Hf$_{2}$TiN$_{2}$ (R$\bar{3}$m, No. 166), +1.12% [0001]/[1$\bar{1}$00] shear strain by PBEsol+DMFT -> maximum long-time d-shell magnetic moment in the paramagnetic phase 0.036 μB, max. instantaneous d moment 1.406 μB, ratio of the quasiparticle effective mass to the band mass 1.053
actinium sesquioxide (Ac$_{2}$O$_{3}$) (P$\bar{3}$m1, No. 164), P = 16 GPa by r2SCAN -> lowest zone-center optical phonon frequency (negative if imaginary) 95.89 cm⁻¹
Ir5Pt3 (P4/mmm) by r2SCAN -> average volume per atom 15 Å3/atom
NbWVC$_{3}$ (Amm2, No. 38) by HSE06 -> E$_{form}$ -0.1 eV per atom
WVN (C2/m) by r2SCAN -> calculated VBM–CBM gap 0.0 eV
SrLaCuGa (F$\bar{4}$3m, No. 216) by PBEsol -> near-Fermi-level density of states (DOS, window half-width ≈ 0.2 eV) 0.687 states/eV per atom, mean Fermi velocity ⟨v$_{F}$⟩ 4.482 10⁵ m/s, VRH shear modulus G 23.43 GPa, aggregate Young's modulus Y (VRH) 60.32 GPa, single-crystal elastic constant C11 71.21 GPa, single-crystal elastic constant C12 35.16 GPa
ScInGa$_{2}$N$_{4}$ (P3m1, No. 156), P = 4.5 GPa by LAK -> average volume per atom 13 Å3/atom
Mo$_{2}$VC (P6$_{3}$/mmc, No. 194) by PBEsol (remark: without LO-TO splitting) -> maximum zone-center phonon frequency (no LO-TO splitting) 684 cm⁻¹
WHfNbO$_{6}$ (P312, No. 149), cell parameters taken from WHfTiO$_{6}$ by LDA -> near-Fermi-level density of states (DOS, window half-width ≈ 0.2 eV) 0.748 states/eV per atom
Mg$_{2}$CdZn$_{2}$O$_{5}$ (R3m, No. 160) by PET-OMat-S (machine-learned potential) -> lowest zone-center optical phonon frequency (negative if imaginary) 49.57 cm⁻¹, mean phonon thermal conductivity κ$_{ph}$ at a temperature of 300 K 18.14 W/m·K, κ$_{L}$ (⊥ c, 300 K) 23.38 W/m·K, isotropic average of the lattice thermal conductivity tensor at room temperature in the absence of isotopic disorder 19.38 W/m·K
CaMg$_{7}$O$_{8}$ (P3m1, No. 156) by LDA -> calculated direct band gap 3.310 eV
Pt$_{2}$P$_{3}$N (P2$_{1}$, No. 4) by HSE06 -> calculated VBM–CBM gap 0.8 eV
YTaGa (P4/nmm, No. 129), cell parameters taken from ScTaGa by HSE06 -> near-Fermi-level density of states (DOS, window half-width ≈ 0.2 eV) 0.476 states/eV per atom
HfSi$_{2}$GeSe$_{8}$ (Cmm2, No. 35) by LDA -> E$_{form}$ -0.3 eV per atom
Ni$_{3}$In (I4/mmm, No. 139) by HSE06 -> average volume per atom 13 Å3/atom
Nb2V2CN3 (P2/m) by SevenNet-0 (machine-learned potential) -> E$_{form}$ -0.8 eV per atom
cadmium carbodiimide (CdCN$_{2}$) (R$\bar{3}$m, No. 166), -0.75% [11$\bar{2}$0] uniaxial strain by BLYP -> average volume per atom 14 Å3/atom; vs observed: unstrained CdCN2 (R-3m): volume = 13.10 Å³/atom (diffraction)
IrSnTe (P2$_{1}$/c, No. 14), (001) in-plane biaxial strain of -4.5% by r2SCAN -> average volume per atom 21 Å3/atom
Ga$_{2}$AlP$_{2}$As (I$\bar{4}$m2, No. 119), P = 3 GPa by r2SCAN -> lowest zone-center optical phonon frequency (negative if imaginary) 88.48 cm⁻¹, mean phonon thermal conductivity κ$_{ph}$ at a temperature of 300 K 36.23 W/m·K, κ$_{L}$ (⊥ c, 300 K) 39.98 W/m·K, isotropic average of the lattice thermal conductivity tensor at room temperature in the absence of isotopic disorder 36.90 W/m·K
Pt (P63/mmc) by r2SCAN -> near-Fermi-level density of states (DOS, window half-width ≈ 0.2 eV) 1.663 states/eV per atom, mean Fermi velocity ⟨v$_{F}$⟩ 3.555 10⁵ m/s, structural energy difference ΔE relative to the fcc phase 31.49 meV/atom
Ga4NAs2Sb (I-4) by SevenNet-l3i5+D3(BJ) (machine-learned potential) (remark: without LO-TO splitting) -> maximum zone-center phonon frequency (no LO-TO splitting) 270 cm⁻¹
Ba$_{2}$Co$_{3}$S$_{5}$ (Cmmm, No. 65) by MACE-MPA-0 (machine-learned potential) (remark: not the ground state; doubtful: it relaxed to a cell whose proportions differ from the given one's by over 8%; without LO-TO splitting) -> maximum zone-center phonon frequency (no LO-TO splitting) 348 cm⁻¹
K$_{2}$FeGeTe$_{4}$ (I$\bar{4}$2m, No. 121) by HSE06 (remark: doubtful: the cell isn't fully relaxed) -> E$_{form}$ -0.6 eV per atom
RhSn$_{2}$ (Fm$\bar{3}$m, No. 225) by LAK -> average volume per atom 22 Å3/atom; vs observed: RhSn2 (I4/mcm): volume = 19.25 Å³/atom (diffraction)